rhombohedral Ga5P2As2Sb [R3m] / r2SCANh / atomic volume: 23 A^3/atom
rhombohedral AgCu5 [R32] / PET-OMAD-S (machine-learned potential) (remark: without LO-TO splitting) / top zone-centre optical mode: 248 cm-1
orthorhombic Fe2BiSbO8 [Immm] / LDA+U (remark: not the ground state) / largest atomic spin magnetic moment: 4.283 Bohr magnetons
rhombohedral NaLi2BiI6 [R3], +1.5% biaxial strain in the (0001) plane / GGA-PBEsol (remark: without LO-TO splitting) / top zone-centre optical mode: 214 cm-1
Mg2Si [Fm-3m], -3.6% uniaxial strain along [001] / GGA-PBEsol / frequency of the lowest Γ-point optical mode (negative values denote imaginary frequencies): 252.5 cm-1
monoclinic CaSb2 [P21/m] / r²SCAN / atomic volume: 29 A^3/atom
Ba2CuNiGe6 [Amm2], on the lattice of Ba2CuAgGe6 / GGA-PBEsol (remark: without LO-TO splitting) / top zone-centre optical mode: 198 cm-1
tetragonal KAuSe2 [P4/mbm], -2% biaxial strain in the (100) plane / PET-MAD-S 1.6 (machine-learned potential) (remark: without LO-TO splitting) / top zone-centre optical mode: 228 cm-1 [experimental value: unstrained KAuSe2 (P4/mbm): highest zone-centre phonon 231 cm⁻¹ (far-infrared absorption)]
trigonal AlCd [P-3m1], 4 + 4 superlattice / HSE12s (remark: doubtful: differences from other cells or methods may come from unequal k-meshes, smearings or other settings) / DOS near EF (about ±0.4 eV): 0.341 states/eV per atom
tetragonal ZrNb2Pt [P42/mmc] / GGA-PBEsol / frequency of the lowest Γ-point optical mode (negative values denote imaginary frequencies): 88.36 cm-1 / basal-plane resistivity due to electron-phonon scattering at 300 K: 57.55 micro-ohm cm / c-axis ρe-ph at 300 K: 26.24 micro-ohm cm / λe-ph: 0.403 / electron mean free path at 300 K: 4.569 nm
fluorite-type NiSi2 / vdW-DF2 / DOS near EF (about ±0.2 eV): 0.325 states/eV per atom / mean Fermi velocity ⟨vF⟩: 7.400 10⁵ m/s / direction-averaged ωp: 6.007 eV / (ρλ)_avg over directions: 11.42 10⁻¹⁶ Ω m² [experimental value: plasma energy 4.6 eV]
HfCu2Zn [P4/mmm] / GGA-PBEsol (remark: without LO-TO splitting) / top zone-centre optical mode: 186 cm-1
L12 TaCo3 [Pm-3m] / r2SCAN+rVV10 / atomic volume: 12 A^3/atom [experimental value: volume 12.36 Å³/atom (diffraction)]
tetragonal Ti2HfBi [P4/mmm], on the lattice of Ti2TaBi / GGA-PBEsol (remark: without LO-TO splitting) / top zone-centre optical mode: 234 cm-1
monoclinic Cd3ZnS3Te [Pm], -0.5% biaxial strain in the (010) plane / MACE-MPA-0+D3(BJ) (machine-learned potential) (remark: without LO-TO splitting) / top zone-centre optical mode: 286 cm-1
monoclinic SnHfO3 [P21/m] / r²SCAN / ΔEf: -2.9 eV per atom
triclinic Mg2Zn3CdS2Se4 [P1], -1.5% biaxial strain in the (100) plane / HSE / frequency of the lowest Γ-point optical mode (negative values denote imaginary frequencies): 52.57 cm-1
trigonal SnSi5C6 [P3m1] / PET-OMat-S (machine-learned potential) / K0: 183 GPa
Ca2CdTeO6 [Fm-3m] / HSE / calculated min. direct gap: 3.549 eV [experimental value: Ca2CdTeO6 (P21/c): band gap 3.9 eV (powder, diffuse reflectance)]
monoclinic Cd3HgSTe3 [Pm], at 1.5 GPa / r2SCANh / calculated energy gap: 1.1 eV
rhombohedral MgGa4P4S [R3m], on the lattice of CdGa4P4S / GGA-PBEsol / calculated min. direct gap: 1.237 eV
trigonal Zn6S4SeTe [P3m1] / r²SCAN (remark: without LO-TO splitting) / top zone-centre optical mode: 336 cm-1
cubic TaCu2In [Fm-3m], +1% biaxial strain in the (110) plane / GGA-PBEsol / frequency of the lowest Γ-point optical mode (negative values denote imaginary frequencies): 130.9 cm-1
tetragonal AgAu2InSb2 [P-4m2] / GGA-PBEsol / frequency of the lowest Γ-point optical mode (negative values denote imaginary frequencies): 19.53 cm-1